## rhombohedral ScInTe2 (R-3m)
hybrid DFT (HSE06) results
theoretical bandgap: 0.00 eV

## Nb3Mo2 (I4/mmm)
r2SCAN+rVV10 results
E_form: -0.12 eV/atom

## orthorhombic La3ZnO (Cmcm), (001)-oriented surface
DFT (r2SCAN) results
surface energy σ: 0.90 J m⁻²

## Sc2S (P4/nmm)
r2SCAN, from the optical spectrum results
conduction-electron plasma energy: 2.87 eV

## tetragonal Ga2GeS (I-42d)
r2SCAN+rVV10 results
r2SCAN-BTE phonon thermal conductivity at 300 K, maximised over all directions: 10.92 W m-1 K-1

## CaFe2O4-type strontium indate
DFT (r2SCAN) results
r2SCAN-BTE phonon thermal conductivity at 300 K, maximised over all directions: 10.52 W m-1 K-1

## orthorhombic Ce4N3F (Cmmm), (201)-oriented surface
DFT (r2SCAN) results
surface energy σ: 0.90 J m⁻²

## rhombohedral hafnium dichloride (R3m)
HSE06+D3 results
V/N: 19.9 Å³ per atom

## CuAu-ordered copper indium sulfide (P-4m2)
hybrid DFT (HSE06) results
theoretical minimum direct energy gap: 1.20 eV
D_calc: 4.68 g/cm³
energy above the convex hull of competing phases: -80 meV atom⁻¹
experiment: CuInS2 (I-42d): band gap = 1.53 eV (bulk); CuInS2 (chalcopyrite, I-42d): density = 4.75 g/cm³

## rhombohedral ordered Mg0.8Zn0.2Se (R3m)
DFT (r2SCAN) results
r2SCAN-BTE phonon thermal conductivity at 300 K, maximised over all directions: 15.54 W m-1 K-1

## tetragonal strontium phosphide (I-42d)
strained cells' stresses (r2SCAN) results
longitudinal modulus used as AMSET input: 66 GPa

## orthorhombic InGa2N3 (Cmc21)
r2SCAN with independent particles and G0W0's gap results
polarization anisotropy of the absorption onset: 0.03 eV
IPA optical dielectric constant: 5.41
theoretical maximum solar cell efficiency for a film 500 nm thick: 15.6 %
absorption coefficient at 589 nm: 0.00 per μm
experiment: InGa2N3 (alloy, P63mc): electronic permittivity = 5.48 (film, NIR-UV spectroscopic ellipsometry)

## monoclinic MnRhSb6 (C2/m)
DFT (r2SCAN) results
V/N: 26.1 Å³ per atom

## monoclinic Cd2ZnTe2Se (Cm)
DFT (r2SCAN) results
D_calc: 5.64 g/cm³
energy above the convex hull of competing phases: 31 meV atom⁻¹
cohesive energy per atom: 2.41 eV/atom

## hexagonal La3AgSnS7 (P63)
AMSET without the carriers' screening of phonons (r2SCAN's bands fitted to HSE06's, with spin-orbit coupling) results
polar optical phonon (POP) fraction of intrinsic electron scattering at 900 K: 95 %
thermoelectric power factor (PF) anisotropy ratio, best/worst axis, with electron doping optimised for the best axis (AMSET, T = 900 K): 5.2
peak n-type thermoelectric power factor S²σ at 900 K along the most favorable axis, from AMSET: 7.8 μW/(cm K²)
electrical conductivity at an electron concentration of 10¹⁹ cm⁻³ and 900 K (AMSET): 3 S/cm
AMSET-calculated mobility at 900 K for an electron concentration of 10¹⁹ cm⁻³: 2 cm2/V·s

## orthorhombic HfSnTe3 (Pnma)
r2SCAN+rVV10 results
bulk elastic modulus: 24 GPa

## orthorhombic Mg5Tl2 (Ibam)
DFT (r2SCAN) results
bulk elastic modulus: 43 GPa

## MgSO3 (R-3)
DFT (r2SCAN) results
V/N: 11.8 Å³ per atom

## monoclinic Cu2ZnSiTe2S2 (C2)
strained cells' stresses (r2SCAN+rVV10) results
longitudinal modulus used as AMSET input: 115 GPa

## orthorhombic Ni8Ge2B3 (Pmmn)
r2SCAN+rVV10, for the best-conducting or the mean polarisation results
remark: above a zero of ε1 at 0.51 eV that is too damped to count
Epl of the lowest plasmon mode (best-conducting or average polarization): 21.86 eV

## monoclinic Ca2Mn3O8 (C2/m), temperature: 300
Boltzmann equation in PET-OMat, on a structure that the potential relaxed and DFT didn't results
average phonon thermal conductivity at 300 K from Boltzmann transport with an ML potential: 13.39 W m-1 K-1
lattice thermal conductivity (LTC) along the highest-LTC direction, MLFF-based BTE, 300 K: 16.05 W m-1 K-1
smallest eigenvalue of κ_lat (ML potential, phonon BTE, T = 300 K): 8.99 W m-1 K-1
max/min LTC anisotropy at 300 K (MLIP-BTE): 1.78
isotopically pure mean κL at 300 K (MLIP, BTE): 13.49 W m-1 K-1
mean relative phonon linewidth at 300 K (BTE, machine-learning potential): 0.92 %

## orthorhombic Ba2PrInSe5 (Cmc21)
r2SCAN+rVV10 results
E_form: -1.92 eV/atom

## tetragonal Al2SiTe (I-42d)
DFT (r2SCAN) results
bulk elastic modulus: 58 GPa

## Cs3TaO4 (Pnma)
hybrid DFT (HSE06) results
E_form: -2.26 eV/atom